We ran DFT (r2SCAN) on intermetallic Ni$_2$AuCuIn$_2$ (P$\bar{6}$m2) and found that its calculated bandgap energy is 0.00 eV.

When Cs$_2$Sc$_2$As$_2$O (I4/mmm) is calculated with hybrid DFT (HSE06), the calculated bandgap energy is 0.70 eV.

When intermetallic La$_2$Pd$_4$GaAl$_3$ (P$\bar{4}$m2) (-3.6% strain applied along the [001] axis) is calculated with MS-PBEl, the calculated bandgap energy is 0.00 eV.

We ran evGW0@r2SCAN on CO2 (P42/mnm) (at 4 GPa) and found that its calculated bandgap energy is 10.78 eV.

When CrB-type NbB ((001)-plane biaxial strain: +2.25%) is calculated with WC, the calculated bandgap energy is 0.00 eV. In the lab, unstrained NbB (Cmcm) shows a band gap of 0 eV (a metal, no gap).

We ran evGW0@r2SCAN on Ge$_2$Bi$_2$Te$_5$ (Cm) and found that its calculated bandgap energy is 0.41 eV.

We ran hybrid DFT (HSE06) on β-BaB$_2$O$_4$ (+1% strain applied along the [0001] axis) and found that its calculated bandgap energy is 6.57 eV. Experimentally, unstrained BaB2O4 (R3c) has an optical gap of 6.43 eV.

We ran hybrid DFT (HSE06) on Sn$_4$S$_3$Se (Amm2) and found that its calculated bandgap energy is 0.61 eV. Experimentally, SnS0.75Se0.25 (alloy, orthorhombic, Pnma) has a smallest direct gap of 1.2 eV (film, UV-Vis transmission).

We ran optB88-vdW on PdAgZnCd (F-43m) and found that its calculated bandgap energy is 0.00 eV.

When barium bismuth tantalum oxide (Ba$_2$BiTaO$_6$) (R$\bar{3}$) (-2.4% strain applied along the [11$\bar{2}$0] axis) is calculated with HSE06@PBE (remark: doubtful: the cells may differ in a second way, such as a distortion that only some of them made, so their differences needn't come from the stated change), the calculated bandgap energy is 3.51 eV. In the lab, Ba2BiTaO6 (R-3) shows a band gap of 3.2 eV (film, 40 nm, optical absorption).

When Sc2Rh4ZnPb (R-3m) is calculated with HSEsol, the calculated bandgap energy is 0.00 eV.

We ran HSE12 on Cd$_4$STe$_3$ (P3m1) and found that its calculated bandgap energy is 1.39 eV.

When intermetallic Sc$_2$HfIn (P4/mmm) is calculated with hybrid DFT (HSE06), the calculated bandgap energy is 0.00 eV.

When YScInN3 (Imm2) (-1.5% uniaxial strain along [001]) is calculated with hybrid DFT (HSE06), the calculated bandgap energy is 2.30 eV.

When intermetallic Ti$_3$Mo$_2$Al (P4/mmm) (at 4 GPa) is calculated with v2-sregTM, the calculated bandgap energy is 0.00 eV.

When lithium aluminum oxide (LiAlO$_2$) (P6$_3$/mmc) is calculated with MS-B86bl, the calculated bandgap energy is 4.40 eV.

We ran PBE0 on NaBrF6 (R-3m) and found that its calculated bandgap energy is 5.43 eV.

When Ti3TaC3 (Cmcm) is calculated with DFT (PBEsol), the calculated bandgap energy is 0.00 eV.

We ran HSE06+D3(BJ) on C$_{18}$H$_{12}$N$_2$S$_2$ (P$\bar{1}$) and found that its calculated bandgap energy is 1.00 eV.

When vacancy-ordered double perovskite Cs$_2$SnCl$_6$ is calculated with PBEsol+D3(BJ), the calculated bandgap energy is 2.62 eV. Measurements on Cs2SnCl6 (Fm-3m) find a band gap of 3.9 eV (vacancy-ordered double perovskite).

When C$_8$H$_4$Cl$_2$N$_2$ (C2/c) is calculated with TASK, the calculated bandgap energy is 3.11 eV.

We ran TASK on B$_7$N$_4$P$_3$ (I$\bar{4}$m2) and found that its calculated bandgap energy is 0.95 eV.

We ran DD-r2SCANH on Al5Ga3N8 (C222) (+0.75% uniaxial strain along [100]) and found that its calculated bandgap energy is 4.32 eV.

When intermetallic MnAl$_2$ (P4/mmm) is calculated with PBEsol+DMFT, the calculated bandgap energy is 0.00 eV.

When Bi$_2$OS$_2$ (P4/nmm) (at 2 GPa) is calculated with HSE06+D3(BJ), the calculated bandgap energy is 1.28 eV. In experiments on Bi2OS2 (P4/nmm), the optical gap is 0.99 eV (from a Tauc plot that assumes a direct transition, at an unstated temperature, by diffuse reflectance, on a powder).

We ran hybrid DFT (HSE06) on Hg$_3$Sn$_2$Se$_2$Te$_3$ (C2/m) and found that its calculated bandgap energy is 0.00 eV.

We ran hybrid DFT (HSE06) on manganese mercury oxide (Mn$_4$HgO$_5$) (I4/m) and found that its calculated bandgap energy is 0.00 eV.

When intermetallic VRh (P4/mmm) (-1% strain applied along the [100] axis) is calculated with HISS, the calculated bandgap energy is 0.00 eV.

When intermetallic Cr$_2$Mn$_3$Al (P4/mmm) (at 7.5 GPa) is calculated with DFT (PBEsol), the calculated bandgap energy is 0.00 eV.

When Si$_{20}$H$_{46}$N$_2$O$_2$Zn$_2$ (P$\bar{1}$) is calculated with DD-PBE0, the calculated bandgap energy is 5.45 eV.

When intermetallic Ta$_2$Ru (C2/m) (-1.2% strain applied along the [100] axis) is calculated with hybrid DFT (HSE06), the calculated bandgap energy is 0.00 eV.

When intermetallic W$_2$Ru$_2$Cu$_3$Ni (Cm) is calculated with hybrid DFT (HSE06), the calculated bandgap energy is 0.00 eV.